{"compound": "MnPtAl2", "space_group": "P4/mmm", "method": "r2SCAN", "mean atomic volume [Å3/atom]": 14.0}
{"compound": "AlVO4", "space_group": "#2", "method": "r2SCAN", "mean atomic volume [Å3/atom]": 9.2}
{"compound": "MgSiO3", "space_group": "Fmmm", "method": "r2SCAN", "mean atomic volume [Å3/atom]": 15.9, "measured": "MgSiO3 (Pbca): volume = 10.42 Å³/atom (diffraction)"}
{"compound": "TiTa2Mn", "space_group": "#216", "method": "r2SCAN", "mean atomic volume [Å3/atom]": 16.5}
{"compound": "SrMn3HfN5", "space_group": "#63", "method": "r2SCAN", "mean atomic volume [Å3/atom]": 12.8}
{"compound": "VPd5Se", "space_group": "#123", "method": "r2SCAN", "mean atomic volume [Å3/atom]": 16.0}
{"compound": "Li13Co8Ni8H15", "space_group": "#139", "method": "r2SCAN", "mean atomic volume [Å3/atom]": 8.7}
{"compound": "NiAuS2", "space_group": "R-3m", "method": "r2SCAN", "mean atomic volume [Å3/atom]": 17.6}
{"compound": "BiCuVO5", "space_group": "#14", "method": "r2SCAN+rVV10", "mean atomic volume [Å3/atom]": 13.6}
{"compound": "Y2IrSe5", "space_group": "#11", "method": "r2SCAN+rVV10", "mean atomic volume [Å3/atom]": 22.5}
{"compound": "Ag3CuF6", "space_group": "#14", "method": "r2SCAN", "mean atomic volume [Å3/atom]": 13.4}
{"compound": "perovskite CaTcO3", "method": "HSE06", "mean atomic volume [Å3/atom]": 11.5, "measured": "volume = 11.56 Å³/atom (293 K, diffraction)"}